Calculations on tetragonal Al₃Rh₂Mn [P4/mmm, tetragonal] (+1.5% biaxial strain in the (001) plane) with DFT-PBEsol yield a total magnetic moment per atom of 0.26 μ_B/atom.
Calculations on monoclinic NiCo₂Ru₂ [P2/m, monoclinic] (-1% biaxial strain in the (001) plane) with DFT-r2SCAN yield a total magnetic moment per atom of 0.94 μ_B/atom.
With DFT (LDA), we obtain for cubic Fe₄VMg [F-43m, cubic] (remark: doubtful) a total magnetic moment per atom of 0.94 μ_B/atom.
Calculations on TiMnAu4 [C2/m] with PBEsol+SOC yield a total magnetic moment per atom of 0.72 μ_B/atom.
With DFT-r2SCAN, we obtain for Li3RhO4 [Cmmm] (+2% biaxial strain in the (010) plane, other dimensions held) a total magnetic moment per atom of 0.00 μ_B/atom.
Calculations on LiBa2TiO6 [Fm-3m] with r2SCAN+SOC yield a total magnetic moment per atom of 0.30 μ_B/atom.
With r2SCAN+D3(BJ), we obtain for NaRhF6 [R-3] (-2.4% biaxial strain in the (0001) plane, other dimensions held) a total magnetic moment per atom of 0.25 μ_B/atom.
Calculations on Mn2CoGe [F-43m] with DFT-r2SCAN (remark: doubtful: the run may have ended in a false, metastable or unconverged electronic or spin state) yield a total magnetic moment per atom of 2.23 μ_B/atom. Experimentally, Mn2CoGe (F-43m) has a saturation moment per atom of 0.7475 μB (polycrystal, 5 K, SQUID).
With DFT (LDA), we obtain for CrTiCN [R3m] (at 7.5 GPa) a total magnetic moment per atom of 0.00 μ_B/atom.
With DFT (LDA), we obtain for L12 TiCo3 [Pm-3m] (-1.2% biaxial strain in the (111) plane) a total magnetic moment per atom of 0.00 μ_B/atom.
With r2SCAN+rVV10, we obtain for trigonal SnVS₂Se₂ [P-3m1, trigonal] (on the lattice of NbSnS2Se2) a total magnetic moment per atom of 0.17 μ_B/atom.
Calculations on tetragonal SnCeMg [I4/mmm, tetragonal] (+3% biaxial strain in the (100) plane, other dimensions held) with DFT (LDA) yield a total magnetic moment per atom of 0.29 μ_B/atom.
Calculations on MgVO2 [C2/m] (+1% uniaxial strain along [100]) with DFT-PBEsol yield a total magnetic moment per atom of 0.00 μ_B/atom.
Calculations on trigonal Pd₂MnO₆ [P-31m, trigonal] with MGGAC yield a total magnetic moment per atom of 0.33 μ_B/atom.
With r2SCAN+rVV10, we obtain for monoclinic Pt₃Ni₂Co₄ [C2/m, monoclinic] a total magnetic moment per atom of 1.10 μ_B/atom.
Calculations on anti-ThCr2Si2-type BiGd₂O₂ (+0.5% uniaxial strain along [001]) with PBEsol+U yield a total magnetic moment per atom of 2.80 μ_B/atom.
With DFT (LDA), we obtain for D022-GaMn₃ [I4/mmm, tetragonal] (+2% uniaxial strain along [001], other dimensions held) a total magnetic moment per atom of 0.47 μ_B/atom. Experimentally, unstrained GaMn3 (D0_22, I4/mmm) has a saturation moment per atom of 0.1 μB.
With DFT-PBEsol, we obtain for rhombohedral CuMnF₆ [R-3, rhombohedral] (remark: not the ground state) a total magnetic moment per atom of 0.50 μ_B/atom.
With sX-LDA, we obtain for CuGeF6 [P-1] (-0.5% biaxial strain in the (001) plane) a total magnetic moment per atom of 0.12 μ_B/atom.
Calculations on Co2FeAl [Fm-3m] (-2% biaxial strain in the (001) plane) with DFT-HSE06 yield a total magnetic moment per atom of 1.25 μ_B/atom. Experimentally, unstrained Co2FeAl (Heusler, Fm-3m) has a saturation moment per atom of 1.3 μB (polycrystal, 4.2 K, SQUID magnetometry).
Calculations on Ni5Ge [P2/m] with DFT-r2SCAN (remark: doubtful: the cells may be in different spin or electronic states, so their differences needn't come from the stated change) yield a total magnetic moment per atom of 0.37 μ_B/atom.
With optB88-vdW, we obtain for Fe7Al2 [P-3m1] a total magnetic moment per atom of 1.64 μ_B/atom.
Calculations on tetragonal Al₃Co₄Mo [P4/mmm, tetragonal] with mTASK yield a total magnetic moment per atom of 0.40 μ_B/atom.
Calculations on hexagonal SnCoIn₂ [P6₃/mmc, hexagonal] with DFT-PBEsol yield a total magnetic moment per atom of 0.16 μ_B/atom.